Crystal; Symmetry; Functional; Bulk elastic modulus [GPa]; lab value
cubic zinc telluride; F4̄3m; GGA-PBEsol; 50; bulk modulus = 51 GPa (zincblende)
Ag2SO4; Fd-3m; r²SCAN; 97; -
orthorhombic ordered CdTe₀.₂₅S₀.₇₅; Pmn2₁; r2SCAN+rVV10; 57; -
MgCu4Sn; F-43m; r²SCAN; 116; -
tetragonal Ga₂GeMgN₄; I4̄2m; r2SCAN+rVV10; 184; -
Na2Ti3O7-type lithium trititanate; -; r2SCAN+rVV10; 104; -
rhombohedral Er₇FeI₁₂; R3̄; r²SCAN; 18; -
orthorhombic AlLa₃Te₆; Cmc2₁; r2SCAN+rVV10; 40; -
tetragonal CsFI₂; P4/mmm; r2SCAN+rVV10; 20; -
monoclinic CuFeNa₂O₄; P2/m; r2SCAN+U; 126; -
HfZr2N4; Pnma; r²SCAN; 186; -
trigonal bismuth telluride iodide; P3m1; r2SCAN+rVV10; 21; bulk modulus = 20.5 GPa (third-order Birch-Murnaghan fit)
tetragonal GaHo₄Se₃; I4/mmm; r2SCAN+rVV10; 82; -
SbP; R3m; r2SCAN+D4; 50; -
orthorhombic Li₂Se₃Si; Cmc2₁; r²SCAN; 32; -
tetradymite-type Hf₂PTe₂; R3̄m; r2SCAN+rVV10; 45; -
SrP8; P-1; r²SCAN; 40; -
AlGeSe; R-3m; r²SCAN; 27; -
tetragonal AuInSe₂; I4̄2m; r²SCAN; 23; -
trigonal Co₄FeGa; P3m1; r²SCAN; 186; -
orthorhombic AsSmTe; Pnma; r2SCAN+rVV10; 71; -
cubic Bi₂Pt₃Se₂; I2₁3; r²SCAN; 78; -
rhombohedral S₃TiV; R3̄; r²SCAN; 68; -
TiV(PO4)2; C2/m; r2SCAN+U; 112; -